{"formula": "ZnCd3SeSTe2", "sg": "Cm, #8", "xc": "PBE", "mean atomic volume [A^3/atom]": 29.9}
{"formula": "Cd2HgSeTe2", "sg": "I-4m2, #119", "xc": "MACE-MPA-0 (machine-learned potential)", "mean atomic volume [A^3/atom]": 34.6}
{"formula": "tetragonal Cu3Ba2YO6", "xc": "r2SCAN", "mean atomic volume [A^3/atom]": 14.7, "experiment": "volume 14.75 Å³/atom (diffraction)"}
{"formula": "GaIn4NAs4", "sg": "Imm2, #44", "xc": "PBEsol", "mean atomic volume [A^3/atom]": 24.0}
{"formula": "rock-salt TiN", "sg": "Fm-3m", "xc": "r2SCAN", "mean atomic volume [A^3/atom]": 9.5, "experiment": "volume 9.49 Å³/atom (diffraction)"}
{"formula": "Al2YGdO6", "sg": "R32, #155", "xc": "PBE", "mean atomic volume [A^3/atom]": 10.5}
{"formula": "LaRu2P2", "sg": "I4/mmm", "xc": "PW91", "mean atomic volume [A^3/atom]": 17.9}
{"formula": "PtPdS2", "sg": "I4122, #98", "xc": "r²SCAN+rVV10", "mean atomic volume [A^3/atom]": 18.6}
{"formula": "Co3Ru2Si5", "sg": "P4/mmm, #123", "xc": "PBEsol", "mean atomic volume [A^3/atom]": 11.2}
{"formula": "SnGe", "sg": "Pmma, #51", "xc": "PBEsol", "mean atomic volume [A^3/atom]": 28.6}
{"formula": "SnC3Si8", "sg": "Cm, #8", "xc": "PBE", "mean atomic volume [A^3/atom]": 17.2}
{"formula": "Ga3AlP4", "sg": "P-43m, #215", "xc": "PBEsol", "mean atomic volume [A^3/atom]": 20.2}
{"formula": "C11b NbSi2", "xc": "PW91", "mean atomic volume [A^3/atom]": 15.0, "experiment": "NbSi2 (P6222): volume 14.60 Å³/atom (diffraction)"}
{"formula": "rock-salt AgCl", "sg": "Fm-3m", "xc": "PBEsol", "mean atomic volume [A^3/atom]": 20.2, "experiment": "volume 21.33 Å³/atom (diffraction)"}
{"formula": "Ga2Li2TeSe3", "sg": "Fmm2, #42", "xc": "PET-OMat-S (machine-learned potential)", "mean atomic volume [A^3/atom]": 25.3}
{"formula": "NbSiAs", "sg": "P4/nmm", "xc": "PBEsol", "mean atomic volume [A^3/atom]": 15.9, "experiment": "volume 16.04 Å³/atom (diffraction)"}